First-principles data

BEEF-vdW run on rhombohedral PbZn6S7 in R3m, using the CdZn6S7 cell parameters finished: calculated electronic band gap = 0.90 eV
CHGNet 0.3.0 (machine-learned potential) run on tetragonal Na3CrO4 in I-42m finished: isotropic shear modulus μ (Hill approximation) = 6.97 GPa, isotropic Young's modulus in the Voigt–Reuss–Hill (VRH) scheme = 19.64 GPa, single-crystal elastic constant C11 = 74.73 GPa, single-crystal elastic constant C12 = 15.15 GPa, single-crystal elastic constant C13 = 22.10 GPa, single-crystal elastic constant C33 = 58.21 GPa
vdW-DF3-opt2 run on tetragonal Ba2Au5BiSb2 in P-4m2 (remark: doubtful: it includes the strain energy of another functional's geometry) finished: heat of formation = -0.43 eV atom⁻¹
DFT (PBEsol) run on orthorhombic Fe5Pt4Ni in Pmmm, +1.2% biaxial strain parallel to (001) finished: V/N = 13.2 A^3/atom
DD-RSH-CAM run on rhombohedral Y3ScO6 in R-3 finished: calculated electronic band gap = 7.47 eV
DFT (PBEsol) run on Mg7Sn in Fm-3m, +3% biaxial strain in the (001) plane finished: V/N = 23.0 A^3/atom
HSE06@PBE run on WSSe in Pm, +0.75% uniaxial strain along [001] finished: calculated smallest valence-to-conduction band gap at the same k-point = 1.705 eV [measured: WSSe (alloy, P63/mmc): optical gap = 1.77 eV (1 layer, micro-photoluminescence peak)]
DFT (r2SCAN) run on orthorhombic Hf5C4N in Immm finished: V/N = 12.3 A^3/atom
MACE-MPA-0 (machine-learned potential) run on monoclinic V2OH2F2 in C2/c finished: V/N = 12.3 A^3/atom
MACE-MPA-0+D3(BJ) (machine-learned potential) run on tetragonal LiCd2GaSe4 in I-42m (remark: without LO-TO splitting) finished: highest phonon wavenumber at q = 0 (without LO–TO splitting) = 346 cm-1
DFT (PBEsol) run on monoclinic In2Al4AsPSb4 in Cm, +2.25% shear, axes [001] and [010] (remark: doubtful: the k-mesh, or the interpolation on it, may be too coarse) finished: elastic strain energy = 0.933 meV/atom, shear stress component = 0.525 GPa
DFT (r2SCAN) run on orthorhombic Ta3N5 finished: maximum distance from Ta to its first-shell neighbors = 2.265 Å